Computed values

trigonal GaIn3Te2Se2 (P3m1)
functional: PBE+D3(BJ)
calculated widest DOS gap near the Fermi level EF: 0.209 eV
calculated energy gap between occupied and unoccupied states: 0.209 eV

H2CdO2 (P-3m1), under +1% of biaxial strain in the (0001) plane (on the ordered crystal's own axes)
functional: PBE
calculated widest DOS gap near the Fermi level EF: 1.625 eV
calculated energy gap between occupied and unoccupied states: 1.625 eV
observed: H2CdO2 (P-3m1): band gap 4.45 eV (nanostructure, 40 nm, optical absorption)

monoclinic Ge4S2SeTe (Pm), nitrogen-on-sulfur substitution (site 2 of 2), dopant: N, 25%
functional: PBE
calculated widest DOS gap near the Fermi level EF: 0.543 eV
calculated energy gap between occupied and unoccupied states: 0.000 eV

WSSe, two-dimensional (2D) nanosheet
functional: PBE
calculated widest DOS gap near the Fermi level EF: 1.702 eV
calculated energy gap between occupied and unoccupied states: 1.702 eV

rhombohedral PbLi8O6 (R-3), neutral lithium monovacancy (3-fold site), 30-atom simulation cell
functional: PBEsol
calculated widest DOS gap near the Fermi level EF: 2.447 eV
calculated energy gap between occupied and unoccupied states: 0.000 eV

rhombohedral MgGeN2 (R3m), neutral nitrogen self-interstitial, 28-atom simulation cell
functional: PBEsol
calculated widest DOS gap near the Fermi level EF: 0.327 eV
calculated energy gap between occupied and unoccupied states: 0.171 eV
observed: MgGeN2 (Pna21): band gap 4.28 eV (film, optical transmittance)

Pb3ZrTi2O9 (Pmm2)
functional: HSE06
calculated widest DOS gap near the Fermi level EF: 3.520 eV
calculated energy gap between occupied and unoccupied states: 3.520 eV

rhombohedral GaAlIn2O6 (R3), neutral oxygen self-interstitial, 40-atom simulation cell
functional: PBEsol
calculated widest DOS gap near the Fermi level EF: 1.990 eV
calculated energy gap between occupied and unoccupied states: 1.990 eV

orthorhombic ordered Ge0.5Si0.5O2 (Pmmm), neutral germanium antisite on the silicon site (site 1 of 2), 36-atom simulation cell
functional: HSE06@PBE
calculated widest DOS gap near the Fermi level EF: 4.873 eV
calculated energy gap between occupied and unoccupied states: 4.873 eV

Mg4ZnO5 (C2/m), neutral O vacancy (next to 4 Mg and 2 Zn), 30-atom cell
functional: HSE06@PBE
calculated widest DOS gap near the Fermi level EF: 3.993 eV
calculated energy gap between occupied and unoccupied states: 3.993 eV

wurtzite CdS (P63mc)
functional: PBE0
calculated widest DOS gap near the Fermi level EF: 3.101 eV
calculated energy gap between occupied and unoccupied states: 3.101 eV
observed: band gap 2.4 eV (greenockite)

Sn2GeSiO8 (Cmm2), neutral O vacancy (site 3 of 4), 24-atom cell
functional: HSE06@PBE
calculated widest DOS gap near the Fermi level EF: 3.095 eV
calculated energy gap between occupied and unoccupied states: 3.095 eV